Simulation summary

| Crystal | Space group | System | Method | Volume [Å³ per atom] | experiment |
|---|---|---|---|---|---|
| Pb2ZnSF4 | Pm | - | r2SCAN meta-GGA | 16 | - |
| RbIn4As3Te2 | P-4m2 | - | r2SCAN meta-GGA | 32 | - |
| WSi2N4 | R3m | - | r2SCAN+rVV10 | 10 | - |
| cubic tellurium trioxide | No. 227 | - | r2SCAN meta-GGA | 16 | TeO3 (R-3c): volume 11.35 Å³/atom (diffraction) |
| PbSiC2 | R3m | - | r2SCAN meta-GGA | 14 | - |
| orthorhombic Ac4PoTe5 | No. 26 | - | r2SCANh | 38 | - |
| tetragonal Ni2RuPt | No. 123 | - | r2SCAN meta-GGA | 13 | - |
| tetragonal Sr3Ru4O16 | No. 81 | - | r2SCAN+U | 15 | - |
| tetragonal Sc4SnSe3 | No. 129 | - | r2SCAN+rVV10 | 21 | - |
| trigonal Fe2Rh3Al | No. 164 | - | r2SCAN meta-GGA | 13 | - |
| orthorhombic magnesium chromate | No. 63 | - | HSE06 hybrid DFT | 12 | volume 11.78 Å³/atom (diffraction) |
| trigonal Fe2Co3P | No. 164 | - | r2SCAN meta-GGA | 11 | - |
| HgW2Se2S2 | P-3m1 | - | r2SCANh | 21 | - |
| monoclinic KCu3Zr2O6 | No. 12 | - | HSEsol | 14 | - |
| orthorhombic MgNiSi | No. 62 | - | r2SCAN meta-GGA | 14 | - |
| orthorhombic ScGaS3 | No. 36 | - | r2SCAN meta-GGA | 23 | - |
| tetragonal MgPt2Cu | No. 123 | - | r2SCAN meta-GGA | 14 | - |
| orthorhombic WIr8Tl | No. 65 | - | r2SCAN meta-GGA | 16 | - |
| triclinic titanium pyrophosphate | No. 2 | - | r2SCAN+rVV10 | 13 | - |
| hexagonal ZrTiN2S | No. 186 | - | HSE06 hybrid DFT | 13 | - |
| Li5Y5Al4Si2P4N20 | I-4 | - | r2SCAN meta-GGA | 11 | - |
| orthorhombic ZnGaPS | No. 25 | - | r2SCAN meta-GGA | 20 | - |
| Mo9Se11 | P63/m | - | r2SCAN meta-GGA | 24 | volume 23.29 Å³/atom (293 K, diffraction) |
| cubic NdCoSi | No. 198 | - | r2SCAN+rVV10 | 19 | - |
| Na4W5S20 | P1 | - | r2SCAN+rVV10 | 23 | - |
| BaZnSe2 | Pnma | - | r2SCAN+rVV10 | 28 | - |
| monoclinic RbFeSe2 | No. 15 | - | r2SCAN+rVV10 | 29 | - |
| TlIn2Ga2O6(AsO4) | R-3 | - | r2SCAN meta-GGA | 12 | - |
| Sr7Sn23Sb2O32 | P1 | no spin | HSE06 hybrid DFT | 19 | - |
| rhombohedral cadmium orthosilicate | No. 148 | - | r2SCAN+rVV10 | 14 | - |
| MAB phase Mo2AlB2 | No. 65 | - | DFT-LDA | 11 | - |
| tetragonal LaInTe | No. 129 | - | r2SCAN+rVV10 | 31 | - |